First-principles data

## tetragonal WO3 (P4/ncc)
HISS results
volume: 13.5 Å³ per atom
expt.: volume 13.74 Å³/atom (diffraction)

## CaNiF6 (R-3), +4.5% uniaxial strain along [1-100]
HSE06 results
volume: 14.1 Å³ per atom